First-principles data

Crystal	Space group	Case	Method	Remark	Result	experiment
BaPt(AsO4)2	C2/m	-	DFT (r2SCAN)	-	shear modulus of elasticity 34 GPa; Young's modulus (Y) 87 GPa	-
CrUO4	Pbcn	-	hybrid DFT (HSE06)	-	calculated Eg^dir 3.45 eV; theoretical density 8.10 g/cm³; energy relative to the most stable decomposition products -6 meV per atom	-
AuInSe2	I-42m	neutral indium vacancy	DFT (r2SCAN)	-	change in net magnetic moment per vacancy 1 μ_B	-
MgTa3Os4	I4/mmm	(001) surface	DFT (r2SCAN)	-	E_vac − EF 3.5 eV	-
BaPd2S4	P21/m	-	r²SCAN+rVV10	-	net magnetic moment μ 0.0 μ_B/atom	-
MnFe7	I4/mmm	double counting: fixed, kelvin: 600	r²SCAN+DMFT at 600 K with a fixed double counting, paramagnetic	-	DMFT gap in the paramagnetic phase 0.0 eV; largest dynamically screened local magnetic moment along a single axis in the paramagnetic phase (DMFT) 2.60 μ_B; largest instantaneous local magnetic moment along one axis from DMFT 3.09 μ_B	-
SrO3	Aea2	nitrogen dopant on an oxygen site	r²SCAN, against HSE06's band edges	-	donor ionization energy ΔED from the conduction band edge 3.32 eV; acceptor level position above Ev 3.09 eV; ionisation energy of the defect's deepest level with respect to the closer band edge 1.39 eV	-
HfZr2N	Cmc21	interstitial carbon atom	DFT (r2SCAN)	-	interstitial carbon binding energy 1.80 eV; effective volume of one added carbon atom 3.2 Å³; change in total cell magnetisation on addition of one carbon atom 0.00 μ_B	-
GeSe	Cmcm	-	r²SCAN+D4	-	shear modulus of elasticity 17 GPa; Young's modulus (Y) 43 GPa	-
pyrochlore Sc2Si2O7	Fd-3m	-	DFT (r2SCAN)	-	theoretical density 4.28 g/cm³; energy relative to the most stable decomposition products 71 meV per atom; cohesive energy of the solid 6.74 eV per atom	density = 4.28 g/cm³ (pyrochlore)
α-P4S3	-	interstitial oxygen atom	the study of a defect in DD-RSH-CAM (with r²SCAN+rVV10's lattice and size correction)	-	donor level below the CBM (DD-RSH-CAM) 3.39 eV; defect acceptor ionization energy EA − EV from DD-RSH-CAM 3.72 eV; distance of the deepest charge transition level from the closer band edge, calculated with DD-RSH-CAM 0.80 eV	-
CaZn4Te5(10-11)	P3m1	-	r²SCAN+rVV10	perhaps lowered by a distortion	γ_surf 0.4 J/m²	-
La3CdAlS7	P63	-	DFT (r2SCAN)	-	average volume per atom 24 Å³/atom	-
V2Cr3Si3	Ibam	-	DFT (r2SCAN)	-	calculated E_gap 0.0 eV	-
Ruddlesden–Popper Ba3Zr2O7	-	-	r²SCAN+rVV10	-	calculated E_gap 3.7 eV	-
Tl2P2S6	Immm	-	DFT (r2SCAN)	-	average volume per atom 26 Å³/atom	volume = 24.65 Å³/atom (diffraction)
Y7BiV8O32	I-4	-	r²SCANh	-	net magnetic moment μ 0.0 μ_B/atom	-
Cd4TeSeS2	I-4	-	G0W0 from r²SCAN (with r²SCAN's spin-orbit coupling added)	-	minimum vertical band gap from one-shot GW with spin-orbit coupling 1.78 eV; calculated difference between the direct and fundamental band gaps (G0W0+SOC) 0.00 eV	-
TcCd11As24	C222	(001) surface	DFT (r2SCAN)	-	γ_surf 0.6 J/m²	-
ScHf5N4	C2/m	-	DFT (LDA)	-	net magnetic moment μ 0.0 μ_B/atom	-
KFeO2	Immm	-	r²SCAN+U	-	net magnetic moment μ 0.0 μ_B/atom	-
Mg8Hg3SnS12(-132)	P1	-	DFT (r2SCAN)	-	γ_surf 0.5 J/m²	-
pyrochlore Y2Mn2O7	-	-	r²SCAN+rVV10	-	bulk elastic modulus 216 GPa	-
Sr4Cu2O7	P21/c	-	r²SCAN+U	-	calculated E_gap 1.1 eV	-
Ca5Pd6Ge6	Im-3m	-	RPBE	−0.62 eV on another face	RPBE ΔE_ads(*H) -0.062 eV	-
Ca8Ti15SiO40	Cm	-	DFT (r2SCAN)	-	r2SCAN high-frequency relative permittivity 3.91	-
Ra3Al5	P63/mmc	-	DFT (r2SCAN)	-	formation energy per atom -0.2 eV per atom	-
Ca2TiN2	P-3m1	-	r²SCAN+rVV10	-	formation energy per atom -1.3 eV per atom	-
Ni15Si24Bi	P3m1	-	DFT (r2SCAN)	-	shear modulus of elasticity 62 GPa; Young's modulus (Y) 165 GPa	-
SrSiN2	P21/c	-	r²SCAN, without spin-orbit coupling, over all directions	-	electron effective mass 0.46 m_0	-
CaIrSn2(041)	Cmcm	-	DFT (r2SCAN)	-	E_vac − EF 3.7 eV	-
La2W3O12(010)	C2/c	-	DFT (r2SCAN)	-	ionization potential (semilocal DFT) 7.79 eV; electron affinity at the semilocal level 3.51 eV	-